Simulation summary

Calculations on monoclinic Mn3IrCu2Al6 in P2/m (at 4.5 GPa) with PBE yield a density of states N(E) averaged over approximately E_F ± 0.4 eV of 0.468 states/eV per atom, a spin polarisation in the vicinity of the Fermi level of -23.48 % and a maximum site-projected spin moment of 2.131 μ_B.
With PBE, we obtain for fluorite-type MgF2 an isotropic shear modulus μ (Hill approximation) of 33.54 GPa, a Young's modulus (Voigt–Reuss–Hill average) of 91.02 GPa, a single-crystal elastic constant C11 of 268.8 GPa, a single-crystal elastic constant C12 of 24.76 GPa and a single-crystal elastic constant C44 of 8.32 GPa. Experiment gives MgF2 (P42/mnm) a shear modulus of 53.9 GPa and a Young's modulus of 138 GPa (298 K).
With PBEsol, we obtain for tetragonal Pb2ZrTiO6 in I4mm an E_form of -2.4 eV atom⁻¹.
Calculations on hexagonal GdPt5 in P6/mmm with rSCAN yield a calculated band gap E_g of 0.0 eV.
Calculations on Cd2AsBr in R-3m with LDA yield a bulk modulus K of 56 GPa.
Calculations on monoclinic TaNbV2O10 in Pm with GLLB-SC yield a hole effective mass (harmonic mean over directions) of 4.768 m_e.
Calculations on cubic CsPbCl3 in Pm-3m (-0.8% biaxial strain in the (001) plane) with HSE06@PBE yield a calculated band gap E_g of 2.7 eV.
Calculations on a sheet of MoTe2 with SCAN yield an electron affinity χ of 3.8 eV.
With PBEsol, we obtain for Ga3NAs2 in Imm2 a density of states N(E) averaged over approximately E_F ± 0.2 eV of 0.038 states/eV per atom.
Calculations on Ge2SbGaTe5 in P3m1 (-1.2% biaxial strain in the (0001) plane) with RPBE yield a density of states N(E) averaged over approximately E_F ± 0.2 eV of 0.292 states/eV per atom.
With PBE, we obtain for trigonal Au2SrSnO4 in P-3m1 an atomic volume of 18 Å3/atom.
Calculations on rhombohedral PdCoOS in R3m with SevenNet-l3i5 (machine-learned potential) yield an atomic volume of 13 Å3/atom.
With LDA, we obtain for orthorhombic Ge5Si in Imm2 (-3% uniaxial deformation along [100]) a lowest Γ-point phonon frequency excluding acoustic modes (imaginary reported as negative) of 80.41 cm^-1.
With MACE-MPA-0 (machine-learned potential), we obtain for R-Nb2O5 in C2/m an E_form of -2.7 eV atom⁻¹. As measured, Nb2O5 (phase not stated) has a formation enthalpy of -1901 kJ/mol, or -2.815 eV/atom (298 K).
Calculations on hexagonal Ti3W3SiGe2 in P-62m with PBEsol yield a D(E_F) of 0.862 states/eV per atom.
Calculations on vacancy-ordered double perovskite Rb2SnCl6 (+3% uniaxial deformation along [110]) with r²SCAN (remark: without LO-TO splitting) yield an ω_max(Γ) of 309 cm^-1. Experimentally, Rb2SnCl6 (Fm-3m) has a highest zone-centre phonon of 318 cm⁻¹ (at room temperature, by Raman spectroscopy, on small crystals).
With PET-MAD-S 1.6+D3(BJ) (machine-learned potential), we obtain for monoclinic Zn6STe5 in Cm a lowest Γ-point phonon frequency excluding acoustic modes (imaginary reported as negative) of 45.61 cm^-1.
With MACE-MPA-0 (machine-learned potential), we obtain for rhombohedral HfTiO4 in R-3m an E_form of -3.3 eV atom⁻¹. Experimentally, HfTiO4 (orthorhombic alpha-PbO2 type, disordered, Pbcn) has a formation enthalpy of -2034 kJ/mol (powder, 298 K, oxide-melt solution calorimetry with tabulated oxide enthalpies).
With PBE, we obtain for rhombohedral InAlSb2 in R3m (-2% uniaxial deformation along [0001]) an atomic volume of 33 Å3/atom.
Calculations on B2 MnAu in Pm-3m (-1.5% biaxial strain in the (111) plane) with PBEsol yield a net magnetic moment μ of 0.0 Bohr magnetons per atom.
With PBEsol, we obtain for trigonal Al2PAs in P3m1 a calculated band gap E_g of 1.6 eV.
Calculations on rhombohedral InGa4PSb4 in R3m ((10-10) in-plane biaxial strain of +3%) with PBEsol yield a density of states N(E) averaged over approximately E_F ± 0.2 eV of 0.086 states/eV per atom, an E(ε) − E(0) of 14.82 meV per atom and a mean in-plane stress σ_∥ (positive = tensile) of 2.752 GPa.
Calculations on orthorhombic NaIO2H2 in Cmcm (fixed NaIO2F2 cell) with LDA (remark: doubtful) yield a hole effective mass (harmonic mean over directions) of 2.149 m_e.
Calculations on RuMnGa2 in P4/mmm (at 6 GPa) with r²SCAN (remark: doubtful) yield a net magnetic moment μ of 0.8 Bohr magnetons per atom.
Calculations on trigonal Fe5CoTe6 in P-3m1 with PBEsol yield a calculated band gap E_g of 0.0 eV.
With LDA, we obtain for β-SiC a calculated band gap E_g of 1.3 eV. Experimentally, SiC (F-43m) has a band gap of 2.3 eV (β, sphalerite, 298 K).
With r²SCAN, we obtain for tetragonal ZnAl7 in P4/mmm a bulk modulus K of 92 GPa.
Calculations on tetragonal NiPd2Zn in P4/mmm with AM05 yield a calculated band gap E_g of 0.0 eV.
Calculations on GaB5P3As3 in P3m1 (+1.5% uniaxial strain along [0001]) with WC yield a density of states N(E) averaged over approximately E_F ± 0.4 eV of 0.193 states/eV per atom.
With PET-OMat-S+D3(BJ) (machine-learned potential), we obtain for a nanosheet of GaTe a lowest Γ-point phonon frequency excluding acoustic modes (imaginary reported as negative) of 41.20 cm^-1.
With rSCAN, we obtain for orthorhombic HfZrTi2Si4 in Pmmm (at 5 GPa) a density of states N(E) averaged over approximately E_F ± 0.2 eV of 0.498 states/eV per atom.
With PET-MAD-S 1.6 (machine-learned potential), we obtain for cubic perovskite BaTiO3 ((001) in-plane biaxial strain of -0.8%) (remark: without LO-TO splitting) an ω_max(Γ) of 468 cm^-1. When unstrained BaTiO3 (P4mm) is measured, the highest zone-centre phonon is 515 cm⁻¹ (single crystal, Raman).